Simulation summary

crystal	space group	case	method	remark	result	measured
wurtzite-derived Zn<sub>2</sub>PN<sub>3</sub>	-	-	DFT-r2SCAN	-	lattice parameter a 9.329 Å; b 5.448 Å; unit-cell edge length c 4.931 Å; crystal density 5.400 g/cm3; ⟨d<sub>NN</sub>⟩ 1.756 Å; shortest P–neighbor distance in the first coordination shell 1.613 Å	a = 9.418, b = 5.44, c = 4.948 Å (powder X-ray diffraction, on the paper's own axes)
Al3 Ni1 Pt2	#160	+1% (11-20) biaxial strain	DFT-r2SCAN	-	lattice parameter a 4.062 Å; unit-cell edge length c 21.08 Å; crystal density 8.880 g/cm3; ⟨d<sub>NN</sub>⟩ 2.503 Å; shortest Pt–neighbor distance in the first coordination shell 2.477 Å; maximum distance from Pt to its first-shell neighbors 2.613 Å	-
C6 N6 O3	#176	-	r²SCAN+D3(BJ)	doubtful	lattice parameter a 9.104 Å	-
tetragonal YNbO4	I41/a	-0.75% uniaxial strain along [001]	DFT-r2SCAN	-	lattice parameter a 5.205 Å; unit-cell edge length c 10.90 Å; crystal density 5.529 g/cm3; ⟨d<sub>NN</sub>⟩ 1.951 Å; shortest O–neighbor distance in the first coordination shell 1.874 Å; maximum distance from O to its first-shell neighbors 1.874 Å	unstrained YNbO4 (fergusonite, tetragonal, I41/a): density 5.7 g/cm³ (natural mineral); unstrained YNbO4 (scheelite, I41/a): a = 5.16, c = 10.91 Å
Ge1 Si2 Sn2	#166	-	DFT-r2SCAN	-	lattice parameter a 4.182 Å; unit-cell edge length c 51.93 Å; crystal density 4.640 g/cm3; ⟨d<sub>NN</sub>⟩ 2.499 Å; shortest Sn–neighbor distance in the first coordination shell 2.592 Å; maximum distance from Sn to its first-shell neighbors 2.829 Å	-
Bi2 Ca2 S1 Sr2	#139	uniaxial strain ε = -3% along [001]	DFT-HSE06	-	lattice parameter a 5.252 Å; unit-cell edge length c 16.89 Å; crystal density 5.027 g/cm3; ⟨d<sub>NN</sub>⟩ 2.908 Å; shortest Bi–neighbor distance in the first coordination shell 3.290 Å; maximum distance from Bi to its first-shell neighbors 3.787 Å	-
GeSiC2	R3m	-1% uniaxial strain along [0001]	DFT-r2SCAN	-	lattice parameter a 3.156 Å; unit-cell edge length c 16.01 Å; crystal density 4.500 g/cm3; ⟨d<sub>NN</sub>⟩ 1.769 Å; shortest Ge–neighbor distance in the first coordination shell 1.965 Å; maximum distance from Ge to its first-shell neighbors 1.965 Å	-
Bi1 Sc2 Te1	#12	-	DFT-r2SCAN	-	lattice parameter a 7.290 Å; b 4.209 Å; unit-cell edge length c 7.286 Å; crystal density 6.719 g/cm3; ⟨d<sub>NN</sub>⟩ 2.970 Å; average bond length from Sc to its 6 closest atoms 2.976 Å	-
Ba1 Ge1 Zn1	#194	+1.6% (0001) biaxial strain	DFT-r2SCAN	-	lattice parameter a 4.495 Å; unit-cell edge length c 9.668 Å; crystal density 5.406 g/cm3; ⟨d<sub>NN</sub>⟩ 2.912 Å; shortest Zn–neighbor distance in the first coordination shell 2.595 Å; maximum distance from Zn to its first-shell neighbors 2.595 Å	unstrained Ba1 Ge1 Zn1 (P63/mmc): a = 4.47, c = 9.62 Å (XRD)
Pt1 S1	#84	-	DFT-HSE06	-	lattice parameter a 6.431 Å; unit-cell edge length c 6.597 Å; crystal density 11.06 g/cm3; ⟨d<sub>NN</sub>⟩ 2.319 Å; shortest S–neighbor distance in the first coordination shell 2.307 Å; maximum distance from S to its first-shell neighbors 2.346 Å	Pt1 S1 (P42/mmc): density 10.1 g/cm³
Ag1 Au1 Br2 Cl2	#2	-1.5% (001) biaxial strain	r²SCAN+D3(BJ)	-	lattice parameter a 4.052 Å; b 6.595 Å; unit-cell edge length c 12.21 Å; crystal density 5.775 g/cm3; ⟨d<sub>NN</sub>⟩ 2.426 Å; shortest Au–neighbor distance in the first coordination shell 2.314 Å	-
In1 Sb1	-	-	DFT-r2SCAN	-	lattice parameter a 6.558 Å; crystal density 5.571 g/cm3; ⟨d<sub>NN</sub>⟩ 2.840 Å; average bond length from In to its 4 closest atoms 2.840 Å	a = 6.478 Å (300 K), density 5.77 g/cm³ (300 K)